Rb3BaBi(P2O7)2 (P21): theory against experiment

Volume: calculated: DFT-r2SCAN 16.81 Å³/atom | experiment: 16.76 Å³/atom (273 K, diffraction)